DFT results

2H-MoTe2 [P63/mmc] was studied in r²SCAN+rVV10, where its formation energy from the elements equals -0.31 eV atom⁻¹. As measured, MoTe2 (P21/m) has a formation enthalpy of -0.2902 eV/atom (powder, 298.15 K, quoted from O'Hare and Hope).
Within DFT (PBE), Te substituting for S (site 1 of 3) in a sheet of TaSn2S3Se3 (1 in 9) is found to have a D(E) averaged from about 0.4 eV below to about 0.4 eV above E_F of 0.260 states/eV per atom.
Within hybrid DFT (HSE06), h-MgO(10-10) surface [P6_3/mmc] (film 9.1 angstroms in thickness) is found to have an electron affinity χ of 1.93 eV. Measurements on MgO (Fm-3m) find an electron affinity of 1.2 eV.
The (010) surface plane of MnFe3 intermetallic [Cmmm] (film 4.0 angstroms in thickness) was studied in DFT (r2SCAN) (remark: doubtful), where its work function φ equals 4.79 eV.
Within PET-OMAD-S (machine-learned potential), CuPt-ordered Ga2PAs(11-20) surface (film 5.9 angstroms in thickness) is found to have a surface energy of 0.77 J m⁻².
The (11-20) surface plane of InAlN2 (indium aluminum nitride) [P3m1] (film 5.0 angstroms in thickness) was studied in DFT (PBEsol), where its valence band maximum below the vacuum level equals 5.19 eV.
Neutral V_Ga (next to 1 Ga and 3 Se) in a sheet of Ga2SeS (36-atom simulation cell) was studied in DFT-LDA (remark: doubtful), where its work function φ equals 5.67 eV.
Within DFT (r2SCAN), Al_Zn in Mg5Zn2O7 (magnesium zinc oxide) [C2/m] (substituted fraction x = 1/6) is found to have a lattice constant a of 9.477 Å, a cell parameter along the b axis of 4.239 Å, a lattice parameter c of 6.685 Å, an avg. dopant–NN distance (6 neighbors) of 1.971 Å and a ΔV_atom/V_atom of 0.834 %.
Within optB88-vdW, Pb2Ge2Se3Te3 [Cm] is found to have a D(E) averaged from about 0.4 eV below to about 0.4 eV above E_F of 0.507 states/eV per atom.
Within DFT-LDA, P substituting for C (next to 4 Mo) in MoSiC2 [P3m1] (1 in 16) is found to have a D(E) averaged from about 0.4 eV below to about 0.4 eV above E_F of 0.382 states/eV per atom.
Within DFT (PBEsol), La3Al11 [C2/m] is found to have a lattice constant a of 13.73 Å, a cell parameter along the b axis of 10.06 Å and a lattice parameter c of 4.401 Å.
Within WC, Fe3Co3LiSiGe3 [R3m] is found to have a theoretical bandgap energy of 0.00 eV.
Within DFT (PBEsol), NaNiSe2 [C2/c] is found to have a formation energy from the elements of -0.47 eV atom⁻¹.
Within DFT (PBE), an ultrathin sheet of Sc3BiSe2Te3S (remark: doubtful) is found to have an electron affinity χ of 5.00 eV.
Sn4S5Se3 [P1] was studied in LDA (VWN), where its theoretical largest gap near E_F equals 0.499 eV and its theoretical E_LUMO − E_HOMO equals 0.499 eV. As measured, SnS1.25Se0.75 (alloy, P-3m1) has an optical gap of 1.71 eV (300 K, piezoreflectance).
Within r²SCAN+D3(BJ)-ATM, neutral V_Al in Zr5Al2C3 (zirconium aluminum carbide) [C2/m] (30-atom simulation cell) is found to have a D(E) averaged from about 0.4 eV below to about 0.4 eV above E_F of 0.373 states/eV per atom.
An ultrathin sheet of BiSbSe2Te [R-3m] (3-layer stack) was studied in PBEsol+D3, where its valence band maximum below the vacuum level equals 5.34 eV.
Within vdW-DF-C09, the (10-10) surface plane of BaZnO2 (barium zinc oxide) [P3_121] (film 6.8 angstroms in thickness) is found to have a valence band maximum below the vacuum level of 3.61 eV.
MgZnLa4O8 (magnesium zinc lanthanum oxide) [Cmmm] was studied in DFT (PBEsol), where its D_calc equals 6.820 g/cm^3, its mean NN distance equals 2.125 Å, its lattice constant a equals 5.484 Å, its cell parameter along the b axis equals 12.51 Å, its lattice parameter c equals 5.487 Å and its average bond length from Mg to its 4 closest atoms equals 1.924 Å.
Within DFT (PBEsol), Pb substituting for Li in CsLiMoO4 [F-43m] (1 in 4) is found to have a substitution energy of 4.96 eV.
GeSb2STe3 [R3m] was studied in DFT (PBE) (remark: doubtful: it includes the strain energy of another functional's geometry), where its formation energy from the elements equals -0.10 eV atom⁻¹.
A (001) surface slab of Sr2AuC (strontium gold carbide) (thickness of about 10 Å, with substitution of the outermost Au by As) was studied in DFT (PBEsol), where its mean NN distance equals 2.471 Å, its thickness between the outermost atoms equals 8.445 Å and its nearest-neighbour distance from a substitution site to the rest of the slab equals 2.539 Å.
The (100) surface of In2S2Se [C2] (19.8 Å film) was studied in rVV10, where its electron affinity χ equals 5.69 eV.
Within AM05, WHfO4 (tungsten hafnium oxide) [P-42_1m] (remark: doubtful: it includes the strain energy of another functional's geometry) is found to have a formation energy from the elements of -2.59 eV atom⁻¹.